First-principles data

Q: What does HSE06@PBE give for the (100) surface of ZrO₂ (zirconium(IV) oxide) (Pca2₁) (10.5 Å thick)?
A: The calculated band gap E_g is 5.4 eV.
As measured, ZrO2 (phase not stated) has a band gap of 5.8 eV (gate oxide).

Task: estimate the rVV10 result for a sheet of InGaSe₂ (R3m) (thickness 1 layer).
Answer: calculated band gap E_g 1.3 eV

Task: estimate the PBE+D3(BJ) result for LaOI (P4/nmm).
Answer: calculated band gap E_g 3.2 eV
Experimentally, it has a band gap of 4.82 eV (powder, diffuse reflectance).

Q: What does DFT (r2SCAN) give for B20 iron monosilicide?
A: The calculated band gap E_g is 0.3 eV.
When FeSi (P213) is measured, the band gap is 0.07 eV (cubic B20, single crystal, infrared reflectivity).

Task: estimate the r²SCAN+D3(BJ)-ATM result for a sheet of 3R-tungsten(IV) sulfide (3L).
Answer: calculated band gap E_g 1.3 eV
Measurements on WS2 (R3m) find an optical gap of 2.0 eV (nanostructure, 1 layer, 295 K, photoluminescence).

Q: What does DFT (PBE) give for LaY(112̄0) (P6̄m2) (5.3 Å thick)?
A: The calculated band gap E_g is 0.0 eV.
Experimentally, bulk LaY (phase not stated) has a band gap of 0 eV (a metal, no gap).

Q: What does PBE0@PBE give for La₂CdSnO₆ (P2₁/c)?
A: The calculated band gap E_g is 3.5 eV.

Q: What does DFT (PBE) give for beta-tridymite SiO2 (P63/mmc)?
A: The calculated band gap E_g is 6.4 eV.
As measured, SiO2 (phase not stated) has a band gap of 9.0 eV (300 K).

Q: What does hybrid DFT (HSE06) give for Si₂SnGe (Pm)?
A: The calculated band gap E_g is 0.6 eV.

Task: estimate the DFT-LDA result for In₂AsSb(112̄0) (R3̄m) (8.3 Å thick).
Answer: calculated band gap E_g 0.0 eV
When InAs0.50Sb0.50 (alloy, zinc blende, F-43m) is measured, the band gap is 0.11 eV (film, 5 K, magneto-infrared transmission).

Q: What does DFT (PBEsol) give for tetragonal strontium hafnium oxide(100) (11.6 Å thick)?
A: The calculated band gap E_g is 3.8 eV.
In the lab, bulk SrHfO3 (cubic perovskite, Pm-3m) shows a band gap of 6.1 eV.

Q: What does HSE06@PBE give for WMoO6 (Pmc21)?
A: The calculated band gap E_g is 3.0 eV.